First-principles data

Task: estimate the HSE06+BSE result for Al2GeO5 (space group Cmcm).
Answer: refractive index at 589 nm with excitons 1.870

Q: What does G0W0+BSE give for thortveitite-type In2Si2O7 (-2.4% [010] uniaxial strain, lateral dimensions fixed)?
A: The refractive index at 589 nm with excitons is 1.838.

Task: estimate the HSE06+BSE result for GaAl4N5 (space group I-4).
Answer: refractive index at 589 nm with excitons 2.280

Task: estimate the G0W0+BSE result for Si2AsN3 (space group P2_1).
Answer: refractive index at 589 nm with excitons 2.911

Measurements on unstrained Al4CO4 (orthorhombic) find a refractive index of 2.01 (at 589 nm, greatest principal value).
Q: What does HSE06+BSE give for Al4CO4 (space group Cmc2_1) (ε_biax = -0.5% in the (001) plane)?
A: The refractive index at 589 nm with excitons is 1.903.

Q: What does HSE06+BSE give for Li2InCl3 (space group Immm)?
A: The refractive index at 589 nm with excitons is 2.263.

Q: What does HSE06+BSE give for ZnSn2O5 (space group Cmcm)?
A: The refractive index at 589 nm with excitons is 1.988.

Task: estimate the HSE06+BSE result for NaAlS2 (space group I-42d).
Answer: refractive index at 589 nm with excitons 2.179

Q: What does HSE06+BSE give for SrMg3O4 (space group Cmmm)?
A: The refractive index at 589 nm with excitons is 1.904.

Task: estimate the G0W0+BSE result for MgSnO3 (space group R32).
Answer: refractive index at 589 nm with excitons 1.948

Q: What does G0W0+BSE give for Cs2SrZnBr6 (space group Fm-3m)?
A: The refractive index at 589 nm with excitons is 1.817.

Task: estimate the HSE06+BSE result for CaAlNO (space group Pmc21).
Answer: refractive index at 589 nm with excitons 2.130

In the lab, BaSiO3 (P212121) shows a refractive index of 1.67.
Q: What does HSE06+BSE give for cubic perovskite BaSiO3 (space group Pm-3m)?
A: The refractive index at 589 nm with excitons is 2.141.

Experimentally, ZrO2 (tetragonal, P42/nmc) has a refractive index of 2.05 (film, visible region, approximate).
Q: What does HSE06+BSE give for ZrO2 (space group P42/nmc) (+2% uniaxial strain along [100])?
A: The refractive index at 589 nm with excitons is 2.341.

Task: estimate the HSE06+BSE result for Mg2SiGeN4 (space group Pc).
Answer: refractive index at 589 nm with excitons 2.223

Measurements on unstrained TeO2 (P41212) find a refractive index of 2.26 (at 633 nm).
Q: What does HSE06+BSE give for γ-TeO2 (space group P212121) (+1.5% shear strain between [010] and [001])?
A: The refractive index at 589 nm with excitons is 2.414.

Q: What does G0W0+BSE give for BaHOI (space group P63mc) (at 1.5 GPa)?
A: The refractive index at 589 nm with excitons is 1.904.

Task: estimate the G0W0+BSE result for PbClI (space group Pnma).
Answer: refractive index at 589 nm with excitons 3.006

In experiments on unstrained AlP (zincblende, F-43m), the refractive index is 3 (300 K).
Q: What does HSE06+BSE give for cubic AlP ((110)-plane biaxial strain: +1%, cell clamped out of plane)?
A: The refractive index at 589 nm with excitons is 3.130.

When unstrained HfO2 (phase not stated) is measured, the refractive index is 1.95 (infrared).
Q: What does HSE06+BSE give for t-HfO2 (ε_biax = -2.4% in the (001) plane)?
A: The refractive index at 589 nm with excitons is 2.246.

Task: estimate the G0W0+BSE result for BeS (space group P4_2/mnm).
Answer: refractive index at 589 nm with excitons 2.290

Task: estimate the HSE06+BSE result for SrLa2O4 (space group Fd-3m).
Answer: refractive index at 589 nm with excitons 1.957

Q: What does HSE06+BSE give for FrK3I4 (space group Cmmm)?
A: The refractive index at 589 nm with excitons is 1.938.

In experiments on TiO2 (I41/amd), the refractive index is 2.55 (anatase, visible).
Q: What does HSE06+BSE give for anatase TiO2?
A: The refractive index at 589 nm with excitons is 2.540.

Q: What does HSE06+BSE give for CdAl2S4 (space group P-42m) (same cell size and shape as MgAl2S4)?
A: The refractive index at 589 nm with excitons is 2.418.

Q: What does HSE06+BSE give for Ba2SrCaO4 (space group P2/m) (shear strain of +3.6% between the [100] and [010] directions)?
A: The refractive index at 589 nm with excitons is 2.095.

When Tl2SiF6 (Fm-3m) is measured, the refractive index is 1.546 (powder, at 589 nm, grain immersion in white light).
Q: What does HSE06+BSE give for cubic Tl2SiF6?
A: The refractive index at 589 nm with excitons is 1.778.

Task: estimate the HSE06+BSE result for AlB3N4 (space group P-4m2) (P = 12 GPa).
Answer: refractive index at 589 nm with excitons 2.149

Experimentally, unstrained Mg2GeO4 (spinel, Fd-3m) has a refractive index of 1.768 (at 589 nm).
Task: estimate the HSE06+BSE result for Mg2GeO4 (space group Fd-3m) (+3.6% uniaxial strain along [001]).
Answer: refractive index at 589 nm with excitons 1.854

Q: What does HSE06+BSE give for Sr2ZrSnO6 (space group C2/m)?
A: The refractive index at 589 nm with excitons is 2.102.

Q: What does G0W0+BSE give for Sc2InAlN4 (space group Pm) (ε_biax = +1.5% in the (010) plane)?
A: The refractive index at 589 nm with excitons is 2.628.

Q: What does HSE06+BSE give for SrCaF4 (space group P4/nmm) (superlattice period 2 + 2)?
A: The refractive index at 589 nm with excitons is 1.557.